Simulation summary

K2SrNi4Ge4 [I4/mmm]; HSE06; computed bandgap: 0.00 eV
Ba3IrO6 [C2/m]; HSE06; computed bandgap: 1.95 eV
Cu4Ti3O8 (copper titanium oxide) [R-3m, No. 166]; HSE06; computed bandgap: 1.90 eV
Ce2Mo3O12 (cerium molybdenum oxide) [P-421m, No. 113]; HSE06; computed bandgap: 2.70 eV
K15In7Ir8O30 [Cm]; HSE06; computed bandgap: 2.76 eV
Th3O4Te2 [I4/mmm, No. 139]; HSE06; computed bandgap: 1.57 eV
Mg11Ga18S36 (magnesium gallium sulfide) [P1, No. 1]; HSE06; computed bandgap: 3.74 eV
Bi7Ir(PO4)8 [P1, No. 1]; HSE06; computed bandgap: 3.61 eV
RbPb4(AsO4)3 [P63]; r2SCAN+rVV10; computed bandgap: 3.83 eV
Ba10Tb20O39(O2) [Pm, No. 6]; HSE06 (remark: 4f levels left out); computed bandgap: 4.58 eV
SrO [P63/mmc]; HSE06; computed bandgap: 4.71 eV; vs experiment: SrO (Fm-3m): band gap = 5.77 eV
NaNbO2 (sodium niobium oxide) [P63/mmc, No. 194]; DD-RSH-CAM with spin-orbit coupling; computed bandgap: 2.45 eV
LiTaO3 (lithium metatantalate) [Pnna, No. 52]; HSE06; computed bandgap: 4.71 eV; vs experiment: LiTaO3 (R3c): band gap = 4.71 eV (UV absorption edge)
Mg26SiTe27 [R3m, No. 160]; HSE06; computed bandgap: 2.42 eV
Hf3N4 (trihafnium tetranitride) [C2/m, No. 12]; HSE06; computed bandgap: 1.87 eV; vs experiment: Hf3N4 (cubic (c-Hf3N4), I-43d): band gap = 1.8 eV
BiCu2SbS4 [Pmn21, No. 31]; HSE06; computed bandgap: 1.46 eV
Hf2OsAl3 [P63/mmc]; r2SCAN; computed bandgap: 0.00 eV
pyrochlore Y2Ge2O7 [Fd-3m]; G0W0 with spin-orbit coupling; computed bandgap: 5.84 eV
Cs2TiW2TeO12 [C2/m, No. 12]; HSE06; computed bandgap: 3.99 eV
TiTa6V12WS38 [P3, No. 143]; HSE06; computed bandgap: 0.00 eV
ordered Ge0.75Si0.25O2 [P21/c, No. 14]; HSE06; computed bandgap: 4.44 eV
MgAl2Si34C36 [Cm, No. 8]; r2SCANh; computed bandgap: 3.00 eV
intermetallic Pd4Pt2Au3Bi [Imm2, No. 44]; r2SCAN+rVV10; computed bandgap: 0.00 eV
AuSbF6 [P-1]; HSE06; computed bandgap: 2.81 eV